{"compound": "Sc2Hf2ZrCoNi4Sn5", "space_group": "C2, monoclinic", "method": "DFT-r2SCAN", "V/N [Å³/atom]": 19}
{"compound": "yttrium niobate", "space_group": "I4_1/amd, tetragonal", "experimental value": "YNbO4 (C2/c): volume 12.22 Å³/atom (diffraction)", "method": "DFT-r2SCAN", "V/N [Å³/atom]": 15}
{"compound": "MgGaPSe", "space_group": "R3m", "method": "r²SCAN+rVV10", "V/N [Å³/atom]": 23}
{"compound": "NaSc2Ta2N5", "space_group": "R-3m, rhombohedral", "method": "r²SCAN+rVV10", "V/N [Å³/atom]": 11}
{"compound": "Sr2HfTiO6", "space_group": "P2_1/c, monoclinic", "method": "DFT-r2SCAN", "V/N [Å³/atom]": 13}
{"compound": "TiIr4Zn3", "space_group": "Im-3m, cubic", "method": "DFT-r2SCAN", "V/N [Å³/atom]": 14}
{"compound": "Cs2NaYH6", "space_group": "Fm-3m, cubic", "method": "PBE0", "V/N [Å³/atom]": 20}
{"compound": "CaFeTi(PO4)3", "space_group": "R3c, rhombohedral", "method": "DFT-HSE06", "V/N [Å³/atom]": 13}
{"compound": "TaMnCu6", "space_group": "Fm-3m, cubic", "method": "DFT-r2SCAN", "V/N [Å³/atom]": 13}
{"compound": "ScZr5GeN2Te", "space_group": "Pmmn", "method": "DFT-PBEsol", "V/N [Å³/atom]": 17}
{"compound": "Y5AgZnBi", "space_group": "Fmmm, orthorhombic", "method": "DFT-r2SCAN", "V/N [Å³/atom]": 27}
{"compound": "Hf4Ta2TlB8Bi", "space_group": "Imm2", "method": "DFT-r2SCAN", "V/N [Å³/atom]": 13}
{"compound": "Ca3Ag3Zn8", "space_group": "Immm, orthorhombic", "method": "DFT-r2SCAN", "V/N [Å³/atom]": 19}
{"compound": "ThAu2Si2", "space_group": "I4/mmm", "method": "DFT-r2SCAN", "V/N [Å³/atom]": 19}
{"compound": "NaTlIn2Se4", "space_group": "R-3m, rhombohedral", "method": "r²SCAN+rVV10", "V/N [Å³/atom]": 25}
{"compound": "Ni4GeAs3", "space_group": "P6_3/mmc, hexagonal", "method": "r²SCAN+rVV10", "V/N [Å³/atom]": 14}
{"compound": "gallium(I) bromide", "space_group": "Cmcm, orthorhombic", "method": "r²SCAN+rVV10", "V/N [Å³/atom]": 26}
{"compound": "Ba2CaO2I2", "space_group": "I4/mmm, tetragonal", "method": "HSEsol", "V/N [Å³/atom]": 26}
{"compound": "Ir2BeSi", "space_group": "Fm-3m, cubic", "method": "DFT-r2SCAN", "V/N [Å³/atom]": 12}
{"compound": "Bi4ThO12", "space_group": "P-31m, trigonal", "method": "r²SCAN+rVV10", "V/N [Å³/atom]": 15}
{"compound": "Ag15CuBe8Ge8O32", "space_group": "I-4, tetragonal", "method": "DFT-HSE06", "V/N [Å³/atom]": 12}
{"compound": "Mn3Ni12Au", "space_group": "P4/mmm, tetragonal", "method": "DFT-r2SCAN", "V/N [Å³/atom]": 11}
{"compound": "Pt7Te", "space_group": "Fm-3m", "method": "r²SCAN+rVV10", "V/N [Å³/atom]": 16}
{"compound": "GeSi3O", "space_group": "P3, trigonal", "method": "DFT-r2SCAN", "V/N [Å³/atom]": 19}
{"compound": "La2Pt2O7", "space_group": "Fd-3m, cubic", "method": "DFT-PBEsol", "V/N [Å³/atom]": 13}
{"compound": "Sc3Zr6C8", "space_group": "R-3, rhombohedral", "method": "DFT-r2SCAN", "V/N [Å³/atom]": 14}
{"compound": "TeSe2", "space_group": "Pbca, orthorhombic", "method": "r²SCAN+rVV10", "V/N [Å³/atom]": 31}
{"compound": "GdAg7HgSn3Te4Se8", "space_group": "P1, triclinic", "method": "DFT-r2SCAN", "V/N [Å³/atom]": 30}
{"compound": "TlZn7Be6PS13", "space_group": "R3, rhombohedral", "method": "r²SCANh", "V/N [Å³/atom]": 18}
{"compound": "tungsten trioxide", "space_group": "R3c, rhombohedral", "experimental value": "WO3 (P21/c): volume 13.24 Å³/atom (diffraction)", "method": "r²SCAN+U", "V/N [Å³/atom]": 13}
{"compound": "WIr4Pb", "space_group": "I4/mmm, tetragonal", "method": "DFT-r2SCAN", "V/N [Å³/atom]": 18}
{"compound": "phase I of cesium nitrate", "experimental value": "CsNO3 (P31): volume 17.70 Å³/atom (diffraction)", "method": "DFT-PBEsol", "V/N [Å³/atom]": 18}